Simulation summary

r2SCAN meta-GGA predicts that Ta5AuC4 (space group R-3m, no. 166) has a bulk modulus of 278 GPa.
r2SCAN+rVV10 predicts that P4O4Te2 (space group I-4, no. 82) has a net magnetic moment of 0.00 μB/atom.
r2SCAN+U gives CrRh3O6 (space group R-3m, no. 166) a density of 7.24 g/cm³ and an energy above competing phases of 214 meV/atom.
PET-MAD, harmonic, on a structure that the potential relaxed and DFT didn't predicts that La2SiN2S2 (space group C2/c) has a lowest optical phonon at Γ (negative if imaginary) by a learned potential of 38 cm⁻¹, a highest phonon at Γ without the LO shift by a learned potential of 1073 cm⁻¹, a lowest phonon among the waves that double the cell (negative if imaginary) by a learned potential of 24 cm⁻¹, a most imaginary phonon (negative, or 0 if there is none) by a learned potential of 0 cm⁻¹, a top of the phonon spectrum by a learned potential of 1073 cm⁻¹ and a mean phonon frequency by a learned potential of 324 cm⁻¹.
r2SCAN+rVV10 predicts that Zn2GaO3(NO3) (space group P-1, no. 2) has a density of 4.35 g/cm³, an energy above competing phases of 70 meV/atom and a cohesive energy of 4.10 eV/atom.
r2SCAN+U predicts that Cs4BiCu6SbF22 (space group P1, no. 1) has a volume of 16.6 Å³/atom.
r2SCAN+rVV10 predicts that YNiTiS5 (space group Cm, no. 8) has a formation energy of -1.38 eV/atom.
r2SCAN+U predicts that Cu3NiO4(O2) (space group C2/c) has a density of 5.87 g/cm³ and an energy above competing phases of 33 meV/atom.
r2SCAN+rVV10 gives TbInZrS5 (space group Cmc21) a volume of 21.9 Å³/atom.
r2SCAN+rVV10 predicts that VMo2S6 (space group Cmcm) has a formation energy of -0.98 eV/atom.
r2SCAN meta-GGA gives AlCr2Te4 (space group P-3m1, no. 164) a bulk modulus of 47 GPa.
r2SCAN meta-GGA gives InOsO4 (space group P21/c, no. 14) a volume of 11.7 Å³/atom.
r2SCAN meta-GGA gives ZnAl2Se4 (space group I4122, no. 98) a volume of 26.7 Å³/atom. In experiments on ZnAl2Se4 (I-4), the volume is 23.58 Å³/atom (diffraction).
r2SCAN meta-GGA gives Sr2LaSi (space group P21/c, no. 14) a formation energy of -0.39 eV/atom.
r2SCAN+rVV10 predicts that BeSi2O5 (space group Ccc2, no. 37) has a formation energy of -3.02 eV/atom.
r2SCAN meta-GGA predicts that Hf2V (space group I4/mcm, no. 140) has a volume of 20.3 Å³/atom.
r2SCAN+rVV10 gives Ge3As2Se3 (space group Cm, no. 8) a volume of 26.9 Å³/atom.
r2SCAN meta-GGA gives Li2Pd (space group Fm-3m) a formation energy of -0.07 eV/atom.
r2SCAN meta-GGA gives AcMnN2 (space group I-42d) a largest atomic moment of 2.87 μB, a magnetisation of 0.00 T, a size of the spin polarisation at Fermi level of 0.00 % and a lead of parallel spins over the best other order of -122 meV per magnetic atom.
r2SCAN+U gives HfTi2O5 (space group Cc) a density of 6.46 g/cm³ and an energy above competing phases of 43 meV/atom.
r2SCAN meta-GGA predicts that Mn2NiGe2 (space group P-6m2, no. 187) has a largest atomic moment of 3.63 μB, a magnetisation of 0.00 T, a size of the spin polarisation at Fermi level of 0.00 % and a lead of parallel spins over the best other order of -41 meV per magnetic atom.
r2SCAN+U gives Sr2YMnO5 (space group C2/m, no. 12) a computed band gap of 1.84 eV.
r2SCAN meta-GGA gives Hf2Ti2Mn6BeSi (space group P-3m1, no. 164) a largest atomic moment of 2.97 μB, a magnetisation of 0.00 T and a size of the spin polarisation at Fermi level of 0.00 %.
r2SCAN meta-GGA predicts that Fe3Ga4Al3 (space group Im-3m, no. 229) has a formation energy of 0.02 eV/atom.